Simulation summary

Ga4PAs2Sb (space group P3m1), neutral P vacancy, 32-atom cell by DFT (PBE) -> mean outward displacement of first-shell atoms from the defect site -0.204 Å, largest host-atom relaxation distance 0.591 Å
PtNiGe2 (space group Pmn21, #31) by DFT (PBE) -> a-axis lattice constant 3.643 Å, unit-cell parameter b 5.583 Å, unit cell dimension c 6.051 Å, crystallographic density D_x 10.77 g/cm3, mean NN distance 2.448 Å, smallest interatomic separation 2.436 Å
boron nitride (BN) (space group P-6m2, #187), sheet, 2 layers by rev-vdW-DF2 -> calculated E_gap 4.38 eV; vs measured: BN (P-6m2): optical gap = 6.15 eV (nanostructure, 1 layer, 4 K, deep-UV reflectance contrast)
α-cesium perrhenate(001) surface, 7.3 Å film by DFT (PBEsol) -> VBM depth below vacuum 7.38 eV
Sc2AlGaO6 (space group R3, #146) by r2SCAN meta-GGA (remark: doubtful: it includes the strain energy of another functional's geometry) -> formation energy per atom -3.21 eV atom⁻¹
Y3Sc2InN6, (010) film, about 7 Å thick ({110} on the underlying tetragonal axes), with La for the outermost Y by HSE06 hybrid DFT -> calculated E_gap 1.08 eV
Y3InN4 (space group Pm-3m, #221) by SevenNet-0 (machine-learned potential) -> formation energy per atom -1.26 eV atom⁻¹
RuIr5(100) surface (space group C2/m, #12), 6.6 Å film by r2SCAN meta-GGA (remark: doubtful: it includes the strain energy of another functional's geometry) -> surface formation energy 2.55 J m⁻²
Co2Al3(100) surface (space group C2/m, #12), 7.4 Å film by DFT (PBE) (remark: doubtful: it includes the strain energy of another functional's geometry) -> surface formation energy 1.04 J m⁻²
GeSi9 (space group R3m), neutral Ge-on-Si antisite (site 3 of 9), 30-atom cell by GFN1-xTB (tight binding) -> calculated maximum bandgap in the neighbourhood of the Fermi energy 0.510 eV, calculated HOMO-LUMO energy gap ΔE_HL 0.510 eV
pyrite-type SiP2 (space group Pa-3) by DFT (PBE) -> calculated E_gap 0.00 eV; vs measured: SiP2 (phase not stated): band gap = 2.0 eV
NiPt (space group P-6m2, #187) by DFT (PBE) -> average volume per atom 13.6 Å³ per atom
HoBi (space group Fm-3m), (001) surface, 6.3 Å film by PET-OMat-S (machine-learned potential) -> surface formation energy 0.46 J m⁻²
Ti2N2ClBr (space group R3m), Te substituting for Cl, 1 in 4 by DFT-LDA (remark: doubtful: it includes the strain energy of another functional's geometry) -> substitution energy E_sub 3.07 eV
hexagonal CdH2O2, sheet, 1 layer by r2SCAN+rVV10 (remark: doubtful) -> directional harmonic mean hole mass ⟨1/m_h*⟩⁻¹ 1.277 m_e
YPd2Sb2(100) surface (space group P4/nmm, #129), 8.9 Å film by DFT (PBE) -> electronic density of states near the Fermi level (within about 0.2 eV) 0.393 states/eV per atom
AlGa3H12 (space group R-3m, #166) by r2SCAN meta-GGA -> formation energy per atom 0.16 eV atom⁻¹
CuNbO3(100) surface (space group C2/m, #12), 7.6 Å film by DFT (PBE) -> surface formation energy 0.33 J m⁻²
wurtzite-derived zinc silicon nitride by DFT (PBE) (remark: doubtful: it includes the strain energy of another functional's geometry) -> formation energy per atom -0.77 eV atom⁻¹
TaSn2S3Se3, I-on-S substitution (site 1 of 3) in a sheet, 1 in 9 by DFT (PBE) -> electronic density of states near the Fermi level (within about 0.4 eV) 0.311 states/eV per atom
InGaAl2O6 (space group R32, #155) by DFT (PBE) -> crystallographic density D_x 5.443 g/cm3, mean NN distance 1.949 Å, a-axis lattice constant 5.095 Å, unit cell dimension c 27.23 Å, mean nearest-neighbour (NN) distance of indium for a coordination number of 6 2.153 Å
B2 CoFe(110) surface, 7.9 Å film by DFT (PBE) -> magnetic moment per atom 2.25 Bohr magnetons per atom
magnesia (MgO), P-on-O substitution, 1 in 16 by r2SCAN meta-GGA (remark: doubtful: it includes the strain energy of another functional's geometry) -> substitution energy E_sub 10.35 eV
RbPb2AsBr2(11-20) surface (space group P-6m2, #187), 8.6 Å film by r2SCAN+rVV10 -> calculated minimum direct band gap 1.126 eV
orthorhombic tin(II) selenide (space group Pnma, #62), sheet, 1 layer by DFT-LDA -> directional harmonic mean hole mass ⟨1/m_h*⟩⁻¹ 0.122 m_e
W3MoS4Se4 (space group P1, #1), neutral native Se interstitial, 24-atom cell by PBE+D3(BJ) -> largest host-atom relaxation distance 1.784 Å
Ga4In4As3PSb4 (space group P3m1, #156) by PET-OMat-S+D3(BJ) (machine-learned potential) -> formation energy per atom -0.13 eV atom⁻¹
Mg4SnSi3N8 (space group C2, #5), Ga-on-Si substitution (site 2 of 2), 1 in 6 by DFT (PBE) -> substitution energy E_sub 3.60 eV
Ta3NbC4 (space group Pm-3m, #221) by PET-OMat-S (machine-learned potential) -> average volume per atom 11.3 Å³ per atom
AgP2BiSe6 (space group R-3, #148), sheet, 1 layer by PET-OMat-S+D3(BJ) (machine-learned potential) -> cleavage energy E_cl 0.34 J m⁻²
Li2BaMgAs2O8 (space group P-3) by PBEsol+D3 -> formation energy per atom -2.14 eV atom⁻¹
Ge2SeS (space group Pmc21, #26), sheet, 2 layers by DFT-LDA (remark: doubtful) -> electron affinity χ 3.69 eV